Relaxed structures from a DFT study of Ni on Dy's site in Dy2O3 (Ia-3)

They can include metastable forms and reference structures, such as a clean host or a free molecule. Learned potentials proposed many of the starting structures, and made any amorphous part.

A periodic cell (Dy31NiO48, charge -1, atomic moments summing to 2 μB), relaxed in r2SCAN with forces of up to 0.27 eV/Å left:
80
Lattice="0 0 -10.5989 0 10.5989 0 10.5989 0 0" pbc="T T T"
Ni 0.004 0.026 -10.58
Dy 8.001 2.256 -10.588
Dy 2.622 2.965 -10.59
O 3.821 1.381 -9.552
O 6.804 3.921 -9.559
O 1.494 6.688 -9.567
O 9.128 9.247 -9.601
O 9.584 1.487 -9.228
O 1.047 3.824 -9.22
O 6.35 6.806 -9.238
O 4.243 9.117 -9.229
O 1.347 9.62 -9.155
O 6.681 1.034 -9.104
O 3.927 4.255 -9.099
O 9.228 6.359 -9.117
Dy 0.01 8.013 -8.354
Dy 5.31 2.648 -8.297
Dy 2.962 0.012 -7.979
Dy 2.301 5.315 -7.953
Dy 7.614 5.301 -7.964
Dy 8.345 10.595 -8.005
Dy 0.007 2.63 -7.628
Dy 5.296 7.963 -7.619
O 1.378 1.049 -6.776
O 9.232 4.25 -6.807
O 3.928 6.351 -6.797
O 6.677 9.559 -6.809
O 4.255 1.506 -6.669
O 6.35 3.806 -6.673
O 1.038 6.809 -6.684
O 9.565 9.105 -6.689
O 6.791 6.672 -6.356
O 3.791 9.235 -6.357
O 9.112 1.373 -6.349
O 1.506 3.932 -6.342
Dy 5.297 -0.001 -5.302
Dy 10.598 -0.001 -5.3
Dy 2.646 2.3 -5.285
Dy 7.959 2.984 -5.302
Dy 5.298 5.3 -5.302
Dy 10.597 5.299 -5.303
Dy 2.636 7.614 -5.303
Dy 7.949 8.296 -5.317
O 9.088 6.661 -4.266
O 1.485 9.227 -4.259
O 6.804 1.363 -4.248
O 3.804 3.926 -4.249
O 1.032 1.492 -3.909
O 9.557 3.788 -3.92
O 4.246 6.793 -3.931
O 6.341 9.093 -3.935
O 3.919 1.038 -3.793
O 6.668 4.245 -3.807
O 1.365 6.345 -3.801
O 9.218 9.548 -3.823
Dy 5.299 2.634 -2.985
Dy 10.591 7.965 -2.977
Dy 8.294 5.284 -2.652
Dy 2.249 -0.001 -2.594
Dy 2.983 5.297 -2.641
Dy 7.634 10.586 -2.626
Dy 10.585 2.59 -2.252
Dy 5.287 7.951 -2.307
O 9.24 0.996 -1.457
O 1.369 4.239 -1.489
O 6.666 6.34 -1.508
O 3.921 9.568 -1.499
O 6.354 1.486 -1.374
O 4.244 3.791 -1.367
O 9.547 6.774 -1.386
O 1.04 9.085 -1.396
O 6.779 9.218 -1.053
O 1.45 1.343 -0.986
O 9.102 3.914 -1.034
O 3.793 6.677 -1.044
Dy 5.301 0 -0.003
Dy 0 5.3 -0.003
Dy 5.298 5.298 -0.002
Dy 7.974 7.632 -0.014
Dy 2.598 8.341 -0.018

A periodic cell (Dy31NiO48, charge +1), relaxed in r2SCAN:
80
Lattice="0 0 -10.5989 0 10.5989 0 10.5989 0 0" pbc="T T T"
Ni 0.005 0.008 -10.592
Dy 5.304 0.005 -10.594
Dy 8.001 2.245 -10.565
Dy 0.005 5.304 -10.593
Dy 5.305 5.306 -10.592
Dy 2.641 2.976 -10.543
O 9.291 9.343 -9.757
O 6.829 3.922 -9.55
O 1.502 6.726 -9.561
O 3.846 1.387 -9.549
O 9.772 1.319 -9.331
O 1.267 9.772 -9.281
O 1.05 3.845 -9.212
O 6.362 6.83 -9.239
O 4.183 9.118 -9.228
O 6.726 1.038 -9.096
O 3.926 4.251 -9.096
O 9.24 6.428 -9.106
Dy 0.034 8.002 -8.354
Dy 5.333 2.664 -8.285
Dy 2.975 0.056 -7.958
Dy 7.625 5.324 -7.951
Dy 8.366 10.576 -7.989
Dy 2.314 5.334 -7.935
Dy 0.056 2.642 -7.623
Dy 5.286 7.962 -7.613
O 1.387 1.05 -6.753
O 9.251 4.25 -6.816
O 3.927 6.362 -6.779
O 6.689 9.562 -6.818
O 4.251 1.503 -6.673
O 6.362 3.82 -6.671
O 1.048 6.829 -6.677
O 9.573 9.108 -6.714
O 9.117 1.371 -6.416
O 6.792 6.684 -6.351
O 1.503 3.926 -6.347
O 3.783 9.252 -6.349
Dy 0.005 0.005 -5.295
Dy 5.306 0.007 -5.293
Dy 2.663 2.314 -5.266
Dy 7.962 2.986 -5.313
Dy 0.006 5.306 -5.293
Dy 5.306 5.306 -5.293
Dy 2.648 7.625 -5.276
Dy 7.946 8.298 -5.321
O 6.829 1.36 -4.237
O 3.82 3.928 -4.237
O 9.108 6.686 -4.24
O 1.493 9.241 -4.171
O 1.038 1.503 -3.873
O 9.561 3.781 -3.91
O 4.247 6.792 -3.915
O 6.358 9.108 -3.914
O 3.921 1.049 -3.77
O 6.684 4.248 -3.807
O 1.36 6.363 -3.769
O 9.223 9.562 -3.834
Dy 5.324 2.649 -2.974
Dy 10.554 7.97 -2.964
Dy 8.298 5.278 -2.652
Dy 2.244 0.035 -2.597
Dy 2.986 5.286 -2.638
Dy 7.634 10.555 -2.629
Dy 5.278 7.947 -2.301
Dy 10.576 2.61 -2.233
O 1.371 4.183 -1.481
O 6.685 6.358 -1.491
O 3.885 9.573 -1.491
O 6.427 1.493 -1.359
O 9.562 6.765 -1.375
O 9.342 0.842 -1.308
O 4.25 3.783 -1.348
O 0.842 9.292 -1.256
O 9.108 3.885 -1.026
O 3.78 6.689 -1.038
O 6.765 9.224 -1.037
O 1.317 1.268 -0.826
Dy 7.97 7.635 -0.044
Dy 2.609 8.366 -0.022

A periodic cell (Dy31NiO48, charge +1, atomic moments summing to 1.9 μB), relaxed in r2SCAN with forces of up to 0.21 eV/Å left:
80
Lattice="0 0 -10.5989 0 10.5989 0 10.5989 0 0" pbc="T T T"
Dy 7.988 2.251 -10.577
Dy 2.631 2.968 -10.55
O 9.297 9.357 -9.767
O 3.83 1.379 -9.558
O 6.817 3.915 -9.561
O 1.498 6.707 -9.568
O 9.692 1.388 -9.297
O 1.044 3.836 -9.216
O 6.36 6.82 -9.25
O 4.201 9.11 -9.237
O 1.305 9.704 -9.215
O 6.707 1.034 -9.104
O 3.917 4.242 -9.109
O 9.233 6.424 -9.117
Dy 5.321 2.654 -8.292
Dy 0.037 7.993 -8.347
Dy 2.981 0.032 -7.961
Dy 7.62 5.318 -7.96
Dy 8.357 10.596 -7.993
Dy 2.308 5.321 -7.942
Dy 0.029 2.641 -7.625
Dy 5.287 7.956 -7.623
O 1.378 1.044 -6.773
O 9.239 4.25 -6.818
O 3.925 6.352 -6.793
O 6.684 9.559 -6.825
O 4.247 1.5 -6.676
O 6.354 3.814 -6.683
O 1.043 6.818 -6.686
O 9.562 9.107 -6.723
O 9.108 1.368 -6.395
O 6.789 6.676 -6.358
O 3.787 9.238 -6.355
O 1.498 3.921 -6.349
Dy 5.298 0 -5.302
Dy 10.597 -0.001 -5.302
Dy 2.655 2.304 -5.272
Dy 7.95 2.983 -5.315
Dy 5.298 5.299 -5.302
Dy 10.598 5.299 -5.302
Dy 2.646 7.616 -5.289
Dy 7.941 8.293 -5.331
O 9.099 6.676 -4.256
O 6.809 1.361 -4.25
O 3.807 3.922 -4.247
O 1.488 9.23 -4.209
O 1.034 1.491 -3.881
O 9.554 3.78 -3.918
O 4.243 6.784 -3.922
O 6.348 9.098 -3.929
O 3.912 1.038 -3.779
O 6.671 4.245 -3.811
O 1.358 6.348 -3.786
O 9.218 9.554 -3.831
Dy 5.308 2.641 -2.981
Dy 10.566 7.957 -2.978
Dy 8.289 5.277 -2.662
Dy 2.238 0.002 -2.611
Dy 2.977 5.279 -2.644
Dy 7.615 10.567 -2.643
Dy 10.56 2.605 -2.256
Dy 5.277 7.945 -2.312
O 1.364 4.175 -1.486
O 6.679 6.355 -1.495
O 3.889 9.564 -1.5
O 9.29 0.896 -1.391
O 6.395 1.489 -1.367
O 4.237 3.779 -1.354
O 9.553 6.761 -1.387
O 0.906 9.209 -1.308
O 9.098 3.892 -1.036
O 3.779 6.684 -1.043
O 6.767 9.22 -1.045
O 1.299 1.241 -0.834
Dy 7.966 7.63 -0.054
Ni -0.001 0.001 0
Dy 5.298 0 -0.003
Dy 5.298 5.299 -0.002
Dy 10.597 5.299 -0.002
Dy 2.609 8.347 -0.027

A periodic cell (Dy31NiO48, charge +3), relaxed in r2SCAN with forces of up to 0.36 eV/Å left:
80
Lattice="0 0 -10.5989 0 10.5989 0 10.5989 0 0" pbc="T T T"
Ni 10.401 0.202 -10.596
Dy 7.932 2.297 -10.587
Dy 2.627 2.991 -10.55
Dy 2.87 8.158 -10.579
O 1.164 9.711 -9.781
O 9.197 9.447 -9.745
O 3.822 1.383 -9.564
O 6.82 3.925 -9.547
O 1.507 6.736 -9.545
O 9.7 1.408 -9.358
O 6.337 6.822 -9.254
O 1.036 3.855 -9.221
O 4.206 9.105 -9.188
O 6.695 1.056 -9.107
O 3.917 4.261 -9.123
O 9.224 6.45 -9.108
Dy 10.579 7.938 -8.359
Dy 5.321 2.684 -8.296
Dy 8.31 0.001 -7.962
Dy 7.615 5.319 -7.95
Dy 3.091 0.087 -7.899
Dy 2.316 5.32 -7.937
Dy 0.053 2.648 -7.631
Dy 5.304 7.93 -7.585
O 1.386 0.957 -6.837
O 9.246 4.234 -6.849
O 3.91 6.362 -6.771
O 6.686 9.561 -6.811
O 4.257 1.477 -6.681
O 6.357 3.813 -6.685
O 1.026 6.833 -6.698
O 9.582 9.112 -6.736
O 9.145 1.362 -6.397
O 1.497 3.887 -6.367
O 6.797 6.674 -6.348
O 3.787 9.247 -6.322
Dy 2.655 2.304 -5.277
Dy 7.955 2.975 -5.327
Dy 0.002 5.268 -5.336
Dy 5.301 5.288 -5.306
Dy 2.648 7.617 -5.267
Dy 7.952 8.296 -5.346
Dy 0.009 10.592 -5.285
Dy 5.322 10.584 -5.276
O 3.812 3.894 -4.266
O 9.126 6.677 -4.269
O 6.821 1.349 -4.249
O 1.505 9.221 -4.006
O 1.053 1.497 -3.888
O 9.548 3.785 -3.94
O 4.235 6.768 -3.931
O 6.372 9.094 -3.934
O 3.905 1.025 -3.754
O 6.678 4.244 -3.812
O 1.352 6.316 -3.814
O 9.234 9.539 -3.822
Dy 10.51 7.85 -3.059
Dy 5.326 2.645 -2.99
Dy 2.987 5.242 -2.676
Dy 8.28 5.269 -2.67
Dy 7.613 10.547 -2.652
Dy 2.314 0.084 -2.588
Dy 5.306 7.924 -2.355
Dy 10.558 2.651 -2.275
O 1.354 4.202 -1.497
O 6.706 6.364 -1.505
O 3.864 9.508 -1.478
O 6.396 1.486 -1.374
O 4.236 3.753 -1.371
O 9.584 6.813 -1.381
O 9.273 0.884 -1.318
O 3.847 6.614 -1.074
O 6.744 9.223 -1.063
O 9.092 3.911 -1.047
O 1.207 1.311 -0.842
O 0.901 9.323 -0.615
Dy 7.933 7.65 -0.056
Dy 5.312 0.021 -0.011
Dy 5.343 5.255 -0.024
Dy 10.597 5.298 -0.012

A periodic cell (Dy31NiO48, charge +3, atomic moments summing to 1.7 μB), relaxed in r2SCAN:
80
Lattice="0 0 -10.5989 0 10.5989 0 10.5989 0 0" pbc="T T T"
Dy 7.988 2.246 -10.574
Dy 2.637 2.97 -10.548
O 9.294 9.355 -9.78
O 3.836 1.382 -9.557
O 6.823 3.912 -9.554
O 1.497 6.721 -9.568
O 9.778 1.302 -9.357
O 1.242 9.778 -9.298
O 1.043 3.837 -9.22
O 6.356 6.82 -9.248
O 4.169 9.112 -9.237
O 6.721 1.033 -9.104
O 3.919 4.244 -9.108
O 9.234 6.429 -9.115
Dy 0.027 7.988 -8.354
Dy 5.326 2.654 -8.29
Dy 2.969 0.054 -7.964
Dy 7.629 5.322 -7.961
Dy 8.35 10.571 -7.99
Dy 2.31 5.327 -7.947
Dy 0.053 2.638 -7.63
Dy 5.275 7.958 -7.633
O 1.381 1.044 -6.763
O 9.245 4.242 -6.822
O 3.921 6.358 -6.788
O 6.685 9.552 -6.828
O 4.243 1.493 -6.681
O 6.356 3.813 -6.679
O 1.046 6.825 -6.689
O 9.565 9.101 -6.724
O 9.112 1.364 -6.432
O 1.493 3.919 -6.357
O 6.784 6.676 -6.361
O 3.776 9.246 -6.359
Dy 5.298 0 -5.302
Dy 10.598 -0.001 -5.301
Dy 2.652 2.311 -5.273
Dy 7.957 2.968 -5.325
Dy -0.001 5.299 -5.302
Dy 5.298 5.299 -5.302
Dy 2.639 7.629 -5.279
Dy 7.945 8.287 -5.331
O 6.82 1.352 -4.244
O 3.811 3.922 -4.243
O 9.103 6.678 -4.247
O 1.485 9.234 -4.172
O 1.032 1.497 -3.88
O 9.551 3.773 -3.915
O 4.24 6.785 -3.925
O 6.353 9.104 -3.923
O 3.911 1.047 -3.776
O 6.675 4.241 -3.816
O 1.353 6.357 -3.78
O 9.215 9.553 -3.84
Dy 5.322 2.641 -2.971
Dy 10.544 7.96 -2.974
Dy 8.287 5.27 -2.657
Dy 2.245 0.028 -2.613
Dy 2.968 5.276 -2.643
Dy 7.627 10.545 -2.641
Dy 5.27 7.944 -2.313
Dy 10.569 2.61 -2.249
O 1.363 4.17 -1.489
O 6.678 6.354 -1.497
O 3.876 9.566 -1.501
O 6.428 1.486 -1.366
O 4.241 3.778 -1.355
O 9.553 6.761 -1.385
O 9.353 0.822 -1.307
O 0.82 9.295 -1.247
O 9.099 3.877 -1.036
O 3.772 6.687 -1.05
O 6.761 9.216 -1.047
O 1.302 1.243 -0.822
Dy 7.959 7.627 -0.056
Dy 5.298 -0.001 -0.003
Ni 10.597 0.001 -0.002
Dy 5.298 5.3 -0.003
Dy 10.597 5.299 -0.003
Dy 2.609 8.352 -0.03

A periodic cell (Dy31NiO48, charge -3), relaxed in r2SCAN:
80
Lattice="0 0 -10.5989 0 10.5989 0 10.5989 0 0" pbc="T T T"
O 3.857 1.386 -9.568
O 6.797 3.914 -9.591
O 1.489 6.676 -9.572
O 8.846 9.055 -9.374
Ni 0.235 0.3 -9.279
O 9.477 1.595 -9.261
O 1.05 3.842 -9.229
O 6.321 6.76 -9.246
O 4.282 9.12 -9.23
O 6.677 1.045 -9.129
O 3.944 4.264 -9.098
O 9.218 6.283 -9.132
O 1.42 9.477 -9.07
Dy 5.321 2.64 -8.323
Dy 10.531 8.008 -8.334
Dy 2.952 0.049 -8
Dy 8.319 0.005 -7.995
Dy 2.293 5.308 -7.983
Dy 7.617 5.265 -7.985
Dy 0.071 2.553 -7.651
Dy 5.31 7.963 -7.636
O 9.226 4.228 -6.822
O 3.937 6.339 -6.82
O 6.667 9.55 -6.797
O 1.455 1.036 -6.665
O 4.275 1.519 -6.683
O 6.354 3.792 -6.679
O 1.028 6.786 -6.713
O 9.54 9.043 -6.616
O 1.524 3.925 -6.358
O 6.793 6.648 -6.371
O 3.8 9.22 -6.377
O 9.124 1.378 -6.323
Dy 2.645 2.291 -5.274
Dy 7.979 2.978 -5.304
Dy 5.3 5.29 -5.317
Dy 10.592 5.279 -5.349
Dy 2.63 7.601 -5.35
Dy 7.937 8.273 -5.311
Dy 5.283 10.589 -5.332
Dy 10.594 10.577 -5.315
O 1.47 9.195 -4.356
O 6.767 1.368 -4.297
O 3.809 3.941 -4.252
O 9.077 6.627 -4.299
O 1.016 1.472 -3.962
O 4.25 6.798 -3.956
O 6.307 9.079 -3.965
O 9.578 3.809 -3.947
O 1.376 6.308 -3.866
O 3.923 1.017 -3.833
O 6.668 4.235 -3.816
O 9.203 9.517 -3.809
Dy 5.271 2.624 -3.003
Dy 0.013 7.933 -3.021
Dy 7.606 0.005 -2.677
Dy 8.305 5.277 -2.664
Dy 2.985 5.315 -2.646
Dy 2.285 10.549 -2.63
Dy 0.041 2.593 -2.303
Dy 5.294 7.95 -2.322
O 9.07 1.252 -1.754
O 1.258 8.867 -1.562
O 1.384 4.322 -1.488
O 6.647 6.309 -1.545
O 3.98 9.566 -1.509
O 6.277 1.471 -1.401
O 4.252 3.808 -1.388
O 9.535 6.791 -1.409
O 1.715 1.501 -1.284
O 6.799 9.201 -1.085
O 9.11 3.969 -1.043
O 3.818 6.671 -1.048
Dy 7.997 2.274 -0.083
Dy 2.613 2.945 -0.01
Dy 0.004 5.306 -0.018
Dy 5.292 5.277 -0.021
Dy 7.939 7.588 -0.015
Dy 2.614 8.306 -0.021
Dy 5.319 10.584 -0.01

A periodic cell (Dy31NiO48, charge -2, atomic moments summing to 1 μB), relaxed in r2SCAN with forces of up to 0.18 eV/Å left:
80
Lattice="0 0 -10.5989 0 10.5989 0 10.5989 0 0" pbc="T T T"
Dy 2.612 2.956 -10.567
Dy 7.94 7.596 -10.595
Ni 0.542 0.627 -9.971
O 3.859 1.382 -9.556
O 6.798 3.907 -9.575
O 1.491 6.698 -9.553
O 8.877 9.072 -9.362
O 9.556 1.515 -9.237
O 1.04 3.857 -9.216
O 6.317 6.762 -9.237
O 4.27 9.123 -9.214
O 6.691 1.047 -9.115
O 3.926 4.25 -9.093
O 9.229 6.293 -9.122
O 1.37 9.588 -9.142
Dy 10.558 8.019 -8.353
Dy 5.318 2.641 -8.307
Dy 2.964 0.03 -7.994
Dy 2.292 5.319 -7.961
Dy 7.612 5.277 -7.974
Dy 8.296 10.591 -7.977
Dy 0.035 2.615 -7.63
Dy 5.302 7.955 -7.623
O 9.224 4.233 -6.811
O 3.93 6.343 -6.803
O 6.663 9.557 -6.796
O 1.383 1.036 -6.742
O 4.252 1.504 -6.674
O 6.35 3.797 -6.673
O 1.025 6.8 -6.696
O 9.577 9.109 -6.641
O 6.793 6.66 -6.362
O 3.785 9.221 -6.372
O 9.123 1.386 -6.339
O 1.509 3.924 -6.347
Dy 10.585 0.001 -5.28
Dy 2.642 2.286 -5.279
Dy 7.96 2.977 -5.296
Dy 5.298 5.293 -5.304
Dy 10.586 5.29 -5.329
Dy 2.628 7.605 -5.324
Dy 7.948 8.286 -5.316
Dy 5.27 10.582 -5.309
O 6.763 1.36 -4.289
O 3.798 3.924 -4.255
O 9.07 6.634 -4.292
O 1.476 9.219 -4.323
O 6.312 9.066 -3.964
O 1.05 1.481 -3.897
O 9.565 3.8 -3.934
O 4.241 6.788 -3.939
O 3.909 1.019 -3.803
O 6.664 4.236 -3.807
O 1.365 6.307 -3.84
O 9.202 9.529 -3.81
Dy 5.278 2.623 -2.993
Dy 0.005 7.929 -3.012
Dy 7.594 0.001 -2.666
Dy 8.293 5.282 -2.652
Dy 2.981 5.298 -2.641
Dy 2.259 10.54 -2.589
Dy 10.594 2.609 -2.288
Dy 5.292 7.941 -2.311
O 9.057 1.241 -1.731
O 1.256 8.848 -1.557
O 1.389 4.253 -1.475
O 6.645 6.309 -1.527
O 3.969 9.571 -1.495
O 6.283 1.478 -1.378
O 4.234 3.782 -1.377
O 9.533 6.79 -1.398
O 6.795 9.202 -1.069
O 1.507 1.327 -1.002
O 9.112 3.962 -1.022
O 3.811 6.658 -1.042
Dy 7.999 2.26 -0.055
Dy 0.008 5.321 -0.016
Dy 5.292 5.27 -0.016
Dy 2.624 8.306 -0.015
Dy 5.319 10.583 0

A periodic cell (Dy31NiO48, atomic moments summing to 1 μB), relaxed in r2SCAN:
80
Lattice="0 0 -10.5989 0 10.5989 0 10.5989 0 0" pbc="T T T"
Dy 2.622 2.958 -10.561
Dy 2.604 8.355 -10.583
O 9.29 9.319 -9.744
O 3.833 1.373 -9.552
O 6.817 3.916 -9.565
O 1.507 6.674 -9.568
O 9.735 1.336 -9.358
O 1.044 3.824 -9.219
O 6.362 6.813 -9.244
O 4.248 9.103 -9.231
O 6.725 1.029 -9.117
O 3.924 4.237 -9.103
O 9.23 6.396 -9.121
O 1.399 9.575 -9.089
Dy 5.331 2.646 -8.3
Dy 0.051 7.985 -8.337
Dy 2.988 0.01 -7.954
Dy 7.621 5.308 -7.97
Dy 8.374 10.57 -8.024
Dy 2.312 5.309 -7.945
Dy 0.041 2.62 -7.64
Dy 5.299 7.952 -7.616
O 1.385 1.044 -6.764
O 9.246 4.238 -6.827
O 3.926 6.349 -6.789
O 6.691 9.558 -6.831
O 4.266 1.511 -6.662
O 6.357 3.811 -6.682
O 1.053 6.802 -6.671
O 9.568 9.101 -6.714
O 9.113 1.362 -6.417
O 1.494 3.912 -6.352
O 6.797 6.668 -6.356
O 3.796 9.229 -6.342
Dy 2.656 2.299 -5.277
Dy 7.953 2.98 -5.323
Dy 0.002 5.297 -5.301
Dy 5.299 5.297 -5.302
Dy 2.644 7.613 -5.28
Dy 7.944 8.295 -5.327
Dy -0.001 10.597 -5.302
Dy 5.299 10.597 -5.303
O 6.801 1.366 -4.264
O 3.802 3.926 -4.249
O 9.106 6.683 -4.25
O 1.486 9.232 -4.186
O 1.032 1.493 -3.891
O 9.546 3.791 -3.931
O 4.243 6.783 -3.921
O 6.332 9.083 -3.943
O 3.907 1.036 -3.772
O 6.674 4.245 -3.815
O 1.354 6.356 -3.774
O 9.212 9.55 -3.841
Dy 5.299 2.642 -2.989
Dy 10.557 7.975 -2.963
Dy 8.288 5.287 -2.658
Dy 7.61 10.586 -2.651
Dy 2.224 0.023 -2.579
Dy 2.979 5.284 -2.634
Dy 10.549 2.609 -2.267
Dy 5.271 7.947 -2.304
O 9.192 1.03 -1.526
O 1.371 4.197 -1.48
O 6.677 6.355 -1.5
O 3.874 9.562 -1.489
O 6.346 1.488 -1.372
O 4.237 3.779 -1.359
O 9.555 6.771 -1.384
O 0.862 9.259 -1.243
O 6.769 9.222 -1.051
O 9.093 3.921 -1.033
O 3.783 6.677 -1.039
O 1.311 1.272 -0.855
Dy 7.997 2.238 -0.023
Dy 0.001 5.298 -0.003
Dy 5.3 5.296 -0.003
Dy 7.979 7.636 -0.04
Ni 0.008 10.594 -0.001
Dy 5.3 10.596 -0.002

A periodic cell (Dy31NiO48, atomic moments summing to 2.9 μB), relaxed in r2SCAN with forces of up to 0.13 eV/Å left:
80
Lattice="0 0 -10.5989 0 10.5989 0 10.5989 0 0" pbc="T T T"
Ni 10.597 0.003 -10.597
Dy 7.99 2.259 -10.564
Dy 2.628 2.973 -10.566
O 9.218 9.316 -9.707
O 3.822 1.379 -9.56
O 6.807 3.924 -9.554
O 1.494 6.705 -9.569
O 9.624 1.451 -9.248
O 1.044 3.833 -9.219
O 6.353 6.816 -9.244
O 4.214 9.114 -9.232
O 1.314 9.684 -9.22
O 6.686 1.033 -9.1
O 3.919 4.253 -9.104
O 9.229 6.396 -9.116
Dy 0.023 8.004 -8.358
Dy 5.311 2.655 -8.293
Dy 2.97 0.032 -7.971
Dy 8.348 0.003 -7.997
Dy 7.614 5.314 -7.958
Dy 2.3 5.319 -7.947
Dy 0.015 2.636 -7.625
Dy 5.289 7.961 -7.62
O 1.376 1.047 -6.772
O 9.232 4.252 -6.81
O 3.924 6.353 -6.796
O 6.679 9.559 -6.818
O 4.249 1.501 -6.673
O 6.35 3.809 -6.677
O 1.037 6.824 -6.69
O 9.564 9.111 -6.719
O 9.107 1.369 -6.365
O 6.787 6.676 -6.356
O 3.786 9.238 -6.359
O 1.505 3.933 -6.342
Dy 10.597 0 -5.301
Dy 2.647 2.302 -5.279
Dy 7.954 2.985 -5.306
Dy 5.297 5.299 -5.303
Dy 10.596 5.3 -5.303
Dy 2.642 7.614 -5.296
Dy 7.949 8.296 -5.326
Dy 5.297 10.598 -5.301
O 9.09 6.665 -4.262
O 6.81 1.36 -4.246
O 3.809 3.922 -4.247
O 1.488 9.23 -4.241
O 1.034 1.488 -3.884
O 9.56 3.775 -3.914
O 4.247 6.789 -3.928
O 6.349 9.096 -3.929
O 3.917 1.04 -3.785
O 6.672 4.247 -3.81
O 1.364 6.345 -3.796
O 9.22 9.551 -3.831
Dy 5.31 2.638 -2.983
Dy 10.583 7.961 -2.979
Dy 8.296 5.277 -2.657
Dy 2.982 5.287 -2.645
Dy 2.248 10.592 -2.606
Dy 7.626 10.568 -2.633
Dy 5.283 7.944 -2.31
Dy 10.571 2.594 -2.246
O 1.367 4.201 -1.49
O 6.677 6.346 -1.501
O 3.912 9.567 -1.502
O 9.283 0.914 -1.382
O 6.383 1.484 -1.371
O 4.242 3.781 -1.361
O 9.55 6.765 -1.386
O 0.977 9.142 -1.36
O 9.103 3.893 -1.033
O 3.791 6.674 -1.048
O 6.775 9.219 -1.045
O 1.377 1.284 -0.896
Dy 5.299 -0.001 -0.002
Dy -0.001 5.3 -0.004
Dy 5.298 5.298 -0.004
Dy 7.968 7.626 -0.036
Dy 2.605 8.338 -0.041

A periodic cell (Dy31NiO48, charge +2, atomic moments summing to 0.9 μB), relaxed in r2SCAN:
80
Lattice="0 0 -10.5989 0 10.5989 0 10.5989 0 0" pbc="T T T"
Ni 0.006 0.007 -10.593
Dy 5.305 0.006 -10.593
Dy 7.994 2.251 -10.565
Dy 0.006 5.306 -10.593
Dy 5.306 5.305 -10.593
Dy 2.646 2.98 -10.541
O 9.296 9.356 -9.769
O 1.503 6.727 -9.56
O 3.844 1.388 -9.549
O 6.831 3.919 -9.549
O 9.78 1.314 -9.344
O 1.254 9.78 -9.284
O 1.049 3.844 -9.211
O 6.362 6.828 -9.24
O 4.177 9.117 -9.229
O 6.726 1.038 -9.096
O 3.924 4.249 -9.098
O 9.24 6.433 -9.106
Dy 5.335 2.664 -8.283
Dy 0.034 7.994 -8.348
Dy 2.979 0.058 -7.953
Dy 8.359 10.575 -7.982
Dy 2.315 5.336 -7.935
Dy 7.628 5.325 -7.949
Dy 0.058 2.647 -7.618
Dy 5.286 7.961 -7.616
O 1.387 1.05 -6.754
O 9.251 4.248 -6.816
O 3.928 6.36 -6.782
O 6.691 9.563 -6.818
O 4.249 1.501 -6.674
O 6.36 3.817 -6.67
O 1.049 6.831 -6.68
O 9.572 9.108 -6.715
O 9.117 1.371 -6.422
O 3.783 9.251 -6.35
O 1.501 3.925 -6.349
O 6.794 6.683 -6.349
Dy 0.005 0.006 -5.294
Dy 5.305 0.006 -5.293
Dy 2.664 2.316 -5.264
Dy 7.961 2.983 -5.313
Dy 0.006 5.306 -5.294
Dy 5.305 5.306 -5.293
Dy 2.65 7.628 -5.274
Dy 7.947 8.295 -5.323
O 6.827 1.36 -4.237
O 3.817 3.928 -4.239
O 9.11 6.687 -4.237
O 1.493 9.241 -4.166
O 1.038 1.504 -3.872
O 9.562 3.78 -3.907
O 4.251 6.794 -3.917
O 6.361 9.111 -3.913
O 3.919 1.049 -3.768
O 6.683 4.251 -3.805
O 1.359 6.363 -3.772
O 9.223 9.561 -3.832
Dy 5.325 2.65 -2.971
Dy 10.553 7.965 -2.968
Dy 8.295 5.276 -2.652
Dy 2.251 0.035 -2.605
Dy 2.983 5.286 -2.638
Dy 7.631 10.554 -2.634
Dy 5.276 7.947 -2.304
Dy 10.575 2.617 -2.239
O 1.37 4.177 -1.482
O 6.687 6.362 -1.489
O 3.884 9.573 -1.491
O 6.432 1.493 -1.359
O 9.561 6.767 -1.376
O 9.355 0.831 -1.303
O 4.249 3.783 -1.347
O 0.83 9.297 -1.243
O 9.107 3.885 -1.026
O 3.78 6.692 -1.037
O 6.767 9.223 -1.038
O 1.313 1.254 -0.818
Dy 7.965 7.632 -0.045
Dy 2.616 8.36 -0.024
